Calculated properties

## Sr$_2$CrMn$_2$As$_2$O$_2$ (space group I4/mmm)
DFT-r2SCAN results
largest atomic moment: 3.86 μB
magnetisation: 0.00 T
lead of parallel spins over the best other order: -366 meV per magnetic atom

## VO(OH)2 (space group C2/c)
r2SCAN+U+rVV10 fit to orders results
magnon bandwidth by the fit to orders: 15 meV
Curie-Weiss temperature by the fit to orders: 13 K
spin-wave stiffness by the fit to orders: 8 meV Å²

## KBiCl$_2$F$_6$ (space group P6$_3$/mmc)
a fit to the RPA's screening (on r2SCAN's bands) results
inverse range of the screening: 1.32 Å⁻¹

## CsCu$_3$CdF$_{12}$ (space group R3m)
DFT-r2SCAN results
density: 3.99 g/cm³
energy above competing phases: -9 meV/atom
cohesive energy: 3.42 eV/atom

## NaSH (space group P2$_1$/m)
DFT-r2SCAN results
magnetic moment: 0.00 μB/atom

## K$_2$MnTe$_2$ (space group Ibam)
DFT-r2SCAN results
density: 3.54 g/cm³
energy above competing phases: -39 meV/atom
cohesive energy: 2.99 eV/atom

## Sr$_2$FeRuO$_6$ (space group C2/m)
PBE+U results
volume: 12.4 Å³/atom

## FeSc(BO$_3$)$_2$ (space group R$\bar{3}$)
DFT-PBE results
volume: 9.8 Å³/atom

## NaCaMoN3 (space group Cc)
DFT-PBE results
volume: 16.3 Å³/atom

## AgCuFe2Te4 (space group Pm)
DFT-r2SCAN results
largest atomic moment: 3.41 μB
magnetisation: 0.00 T
lead of parallel spins over the best other order: -312 meV per magnetic atom

## Na$_8$Pd$_9$Pb$_3$ (space group R$\bar{3}$m)
DFT-r2SCAN results
magnetic moment: 0.00 μB/atom

## monoclinic ZnB2O4 (space group C2, no. 5)
DFT-HSE06 results
calculated band gap: 5.87 eV

## Sr2NI (space group R-3m)
r2SCAN+rVV10 results
magnetic moment: 0.00 μB/atom

## Li$_3$SbSI$_4$ (space group P2$_1$)
r2SCAN+D4 results
formation energy: -0.99 eV/atom

## berlinite (AlPO$_4$) (space group P3$_1$21)
the RPA on formation and cohesion (on PBEsol's orbitals) results
formation energy by the RPA: -2.81 eV per atom
cohesive energy by the RPA: 5.51 eV per atom
lab value: formation enthalpy -1734 kJ/mol (hexagonal, 298.15 K)

## MnO2 (space group P2/m)
r2SCAN+U results
volume: 10.4 Å³/atom
lab value: MnO2 (P42/mnm): volume 9.30 Å³/atom (diffraction)

## Na$_4$P$_2$S$_7$ (space group Fmm2)
DFT-HSE06 results
calculated least direct gap: 3.45 eV

## monoclinic Pb2CdWO6 (space group Cm, No. 8)
r2SCAN+rVV10 results
magnetic moment: 0.00 μB/atom

## W2Ni2OsSi (space group Cmcm)
DFT-r2SCAN results
volume: 12.9 Å³/atom

## Fe$_3$CoGe$_4$ (space group R3)
DFT-r2SCAN results
formation energy: 0.08 eV/atom

## Na$_2$LaBiS$_4$ (space group C2)
r2SCAN+rVV10 results
formation energy: -1.52 eV/atom

## TiCoSi (space group Pnma), no spin
DFT-r2SCAN results
volume: 12.8 Å³/atom

## Ca$_2$PbI$_6$ (space group P$\bar{3}$m1)
r2SCAN+rVV10 results
volume: 40.9 Å³/atom

## KCuNiF$_6$ (space group P4$_2$/mmc)
r2SCAN+U results
magnetic moment: 0.00 μB/atom

## CsNbI$_3$ (space group P6$_3$/mmc)
DFT-HSE06 results
formation energy: -1.04 eV/atom

## CoV$_2$O$_6$ (space group P4$_2$/mnm)
DFT-r2SCAN results
magnetic moment: 0.11 μB/atom
lab value: CoV2O6 (P-1): saturation moment per atom 0.3222 μB (powder, in a saturating field, 2 K, magnetisation isotherm)

## LiAcTiO$_4$ (space group P4/nmm)
DFT-r2SCAN results
formation energy: -3.28 eV/atom

## CH$_3$PCl$_3$ (space group P1)
r2SCAN+D4 results
formation energy: -0.52 eV/atom

## V$_2$Cl$_5$F (space group Fdd2)
r2SCAN+U results
volume: 23.0 Å³/atom

## La$_3$I$_7$ (space group P$\bar{3}$)
r2SCAN+rVV10 results
calculated band gap: 0.00 eV

## 1T-TiTe2 (space group P-3m1)
DFT-r2SCAN results
magnetic moment: 0.00 μB/atom

## ZrNiCu4 (space group F-43m)
DFT-r2SCAN results
bulk modulus: 165 GPa